Calculated properties

rock salt lithium iodide by GGA-PBEsol (remark: without LO-TO splitting) => maximum zone-center phonon frequency (no LO-TO splitting) 159 cm-1; vs observed: LiI (Fm-3m): highest zone-centre phonon 144 cm⁻¹ (film, far-infrared transmission)
rock salt calcium sulphide, uniaxial strain ∥ [001]: +2.4% by GLLB-SC => harmonic average of the effective mass of holes over crystal directions 0.600 m₀
low quartz (silicon dioxide), under biaxial strain of +1.2% in the (0001) plane by GGA-PBE => volume per atom 13.3 Å^3/atom; vs observed: unstrained SiO2 (P3221): volume 12.54 Å³/atom (diffraction)
BeZnS2 (P-4m2), uniaxial strain ∥ [100]: -0.5% by GGA-PBEsol => volume per atom 16.5 Å^3/atom
wurtzite ZnO (P63mc), -0.75% biaxial strain in the (0001) plane by PET-MAD-S 1.6 (machine-learned potential) => volume per atom 11.7 Å^3/atom; vs observed: unstrained ZnO (P63mc): volume 11.90 Å³/atom (293 K, diffraction)
ZrWC (P3m1) by PET-OMat-S (machine-learned potential) (remark: without LO-TO splitting) => maximum zone-center phonon frequency (no LO-TO splitting) 610 cm-1
TaTi3C4 (Pm-3m) by GGA-PBEsol => volume per atom 10.2 Å^3/atom
NaInSe2 (R-3m), under biaxial strain of +3.6% in the (0001) plane by GGA-PBE => elastic strain energy 17.75 meV/atom, average of the two in-plane principal stresses (tension taken as positive) 2.937 GPa
aluminium arsenide (AlAs), under biaxial strain of +0.75% in the (110) plane by PBEsol on HSE06 bands+SOC => isotropic average of the electron mobility at T = 300 K 434.3 cm2/V·s, mean μ_e in the strained plane at 300 K 458.4 cm2/V·s, electron drift mobility at 300 K, perpendicular to the strain plane 386.0 cm2/V·s, isotropically averaged hole mobility (T = 300 K) 260.9 cm2/V·s, mean in-plane hole mobility at 300 K (plane of strain) 150.3 cm2/V·s, hole drift mobility perpendicular to the plane of strain (T = 300 K) 482.0 cm2/V·s; vs observed: unstrained AlAs (F-43m): electron mobility 280 cm²/(V s) (300 K, Hall mobility, highest experimental value); unstrained AlAs (zincblende, F-43m): hole mobility 105 cm²/(V s)
niobium disilicide (NbSi2) (P6_422), constrained to the CrSi2 lattice by r²SCAN => electronic DOS in a window of about ±0.2 eV centered on the Fermi energy 0.355 states/eV per atom
antifluorite disodium selenide (Fm-3m), (001) biaxial strain, ε_∥ = +3%, ε_⊥ = 0 by HSE06@PBE => calculated lowest direct band-gap energy E_dir 2.713 eV
KLiSe (P4/nmm), under biaxial strain of +1.5% in the (110) plane by HSE => calculated lowest direct band-gap energy E_dir 3.560 eV
zinc silicon nitride (ZnSiN2) (R3m), under biaxial strain of -0.75% in the (0001) plane by vdW-DF => volume per atom 11.0 Å^3/atom
In4P3Sb (P-43m) by GFN1-xTB (tight binding) => softest optical mode frequency at q = 0 (negative if unstable) 22.95 cm-1
WTaCSi (Pmm2) by WC => electronic DOS in a window of about ±0.2 eV centered on the Fermi energy 0.424 states/eV per atom, average electron speed at the Fermi level 4.008 10⁵ m/s
InAlN2 (P3m1) by GGA-PBEsol => calculated lowest direct band-gap energy E_dir 0.932 eV; vs observed: Al0.5In0.5N (alloy, wurtzite, P63mc): optical gap 2.56 eV (film, sputtered on sapphire, degenerate n-type 10^20-10^21 cm-3, Burstein-Moss shifted)